According to PBEsol+U+D3(BJ), Bi$_{2}$O$_{6}$RuV (P4/mmm) (remark: doubtful) has a density of electronic states g(E) within roughly 0.2 eV on either side of the Fermi level of 0.426 states/eV per atom, a spin polarisation in the vicinity of the Fermi level of 65.86 % and a maximum local spin moment of 1.259 μ_B.
According to PBEsol, LaO$_{3}$Sc (P-3m1) has a lowest q = 0 optical phonon frequency ν$_{opt}$ (minus sign if imaginary) of 77.89 1/cm, an average high-frequency dielectric constant of 5.137, an orientationally averaged refractive index in the long-wavelength limit of 2.267 and a n$_{e}$ − n$_{o}$ of -0.051. As measured, LaO3Sc (Pnma) has a refractive index of 2.11 (film, ellipsometry at 400 nm).
At the SevenNet-l3i5+D3(BJ) (machine-learned potential) level, AlInN$_{4}$Y$_{2}$ (P-4m2) shows an atomic volume of 14.9 Å^3/atom.
According to PBE, La2YScO6 (Pm) has a B$_{0}$ of 58 GPa.
At the MACE-MPA-0 (machine-learned potential) level, As$_{2}$AuBaIn (P3m1) (under uniaxial strain of +1.5% in the [0001] direction) shows an atomic volume of 28.8 Å^3/atom.
According to PBE, MgCdSe2 (R3m) (+1% biaxial strain in the (10-10) plane) has an atomic volume of 28.6 Å^3/atom.
At the PET-OMat-S (machine-learned potential) level, AgC$_{12}$ (P6/mmm) (remark: doubtful: it includes the strain energy of another functional's geometry) shows a formation energy of 0.08 eV per atom.
According to PBEsol, BaSi (Cmcm) has a lowest q = 0 optical phonon frequency ν$_{opt}$ (minus sign if imaginary) of 75.87 1/cm.